[r²SCAN] CaCO3 (space group Pnma), +0.8% biaxial strain in the (001) plane: length of lattice vector a = 6.654 Å, lattice parameter b = 8.585 Å, c-axis lattice parameter = 4.388 Å, calculated density = 2.652 g/cm³, average nearest-neighbor distance ⟨dNN⟩ = 1.506 Å, minimum first-shell distance around O = 1.283 Å [measured: CaCO3 (oP20, Pnma): a = 4.95 Å (on the paper's own axes); unstrained CaCO3 (aragonite, Pnma): density 2.95 g/cm³]
[rev-vdW-DF2] hexagonal GST-225 (space group P-3m1): length of lattice vector a = 4.269 Å, c-axis lattice parameter = 17.16 Å, calculated density = 6.296 g/cm³, average nearest-neighbor distance ⟨dNN⟩ = 2.993 Å, minimum first-shell distance around Sb = 3.005 Å, maximum distance from Sb to its first-shell neighbors = 3.193 Å [measured: a = 4.22, c = 17.17 Å (HCP), density 6.35 g/cm³ (trigonal, single crystal, X-ray density)]
[PBE+D3(BJ)] Mo2Se3Te (space group Imm2), +0.75% biaxial strain in the (010) plane: length of lattice vector a = 3.358 Å, lattice parameter b = 26.00 Å, c-axis lattice parameter = 5.805 Å, calculated density = 7.293 g/cm³, average nearest-neighbor distance ⟨dNN⟩ = 2.564 Å, minimum first-shell distance around Se = 2.525 Å
[GGA-PBEsol] HgB2TiO6 (space group R-3), +1.5% biaxial strain in the (0001) plane: length of lattice vector a = 4.916 Å, c-axis lattice parameter = 15.04 Å, calculated density = 5.791 g/cm³, average nearest-neighbor distance ⟨dNN⟩ = 1.545 Å, minimum first-shell distance around B = 1.384 Å, maximum distance from B to its first-shell neighbors = 1.384 Å
[PBE+U] Eu4RuRh6Si6 (space group Im-3m): length of lattice vector a = 8.466 Å
[r²SCAN] Sn4S5Se3 (space group R3m), -2.25% uniaxial strain along [1-100]: length of lattice vector a = 7.381 Å, c-axis lattice parameter = 18.58 Å, calculated density = 4.881 g/cm³, average nearest-neighbor distance ⟨dNN⟩ = 2.597 Å, minimum first-shell distance around Sn = 2.555 Å, maximum distance from Sn to its first-shell neighbors = 2.712 Å
[GGA-PBEsol] TaSbO5 (space group Pm), -1.5% biaxial strain in the (001) plane: length of lattice vector a = 3.809 Å, lattice parameter b = 3.777 Å, c-axis lattice parameter = 6.717 Å, calculated density = 6.749 g/cm³, average nearest-neighbor distance ⟨dNN⟩ = 1.907 Å, minimum first-shell distance around Ta = 1.869 Å
[r²SCAN] Co3PdSi4 (space group R3): length of lattice vector a = 6.325 Å, c-axis lattice parameter = 7.886 Å, calculated density = 7.212 g/cm³, average nearest-neighbor distance ⟨dNN⟩ = 2.329 Å
[GGA-PBE] Zr3N2O3 (space group Cmcm): length of lattice vector a = 4.063 Å, lattice parameter b = 10.69 Å, c-axis lattice parameter = 10.70 Å, calculated density = 4.997 g/cm³, average nearest-neighbor distance ⟨dNN⟩ = 2.116 Å, minimum first-shell distance around O = 2.096 Å
[GGA-PBEsol] Ba2BiNbO6 (space group Pmm2): length of lattice vector a = 4.091 Å, lattice parameter b = 8.012 Å, c-axis lattice parameter = 5.303 Å, calculated density = 6.426 g/cm³, average nearest-neighbor distance ⟨dNN⟩ = 2.126 Å
[r²SCAN] MgCdZnO3 (space group P21), +1.5% biaxial strain in the (001) plane: length of lattice vector a = 3.415 Å, lattice parameter b = 5.036 Å, c-axis lattice parameter = 9.294 Å, calculated density = 5.287 g/cm³, average nearest-neighbor distance ⟨dNN⟩ = 2.015 Å, minimum first-shell distance around Mg = 1.966 Å
[GGA-PBEsol] MgFeO3 (space group R-3), +1% uniaxial strain along [0001]: length of lattice vector a = 4.888 Å, c-axis lattice parameter = 13.71 Å, calculated density = 4.501 g/cm³, average nearest-neighbor distance ⟨dNN⟩ = 1.898 Å, minimum first-shell distance around Fe = 1.870 Å, maximum distance from Fe to its first-shell neighbors = 1.878 Å
[PBE+D3(BJ)] InGa3Se3S (space group P3m1), -0.8% biaxial strain in the (0001) plane: length of lattice vector a = 3.757 Å, c-axis lattice parameter = 16.06 Å, calculated density = 5.014 g/cm³, average nearest-neighbor distance ⟨dNN⟩ = 2.483 Å, minimum first-shell distance around S = 2.395 Å, maximum distance from S to its first-shell neighbors = 2.395 Å
[LDA] Pt (space group Fm-3m): length of lattice vector a = 3.889 Å [measured: a = 3.924 Å (fcc)]
[GGA-PBEsol] Gd2AuBi4 (space group P-4m2): length of lattice vector a = 4.566 Å, c-axis lattice parameter = 9.414 Å, calculated density = 11.40 g/cm³, average nearest-neighbor distance ⟨dNN⟩ = 3.025 Å
[PBE+U] Co4CrSiO8 (space group C2): length of lattice vector a = 8.303 Å, lattice parameter b = 8.318 Å, c-axis lattice parameter = 5.876 Å, cell angle beta (conventional cell) = 134.9 °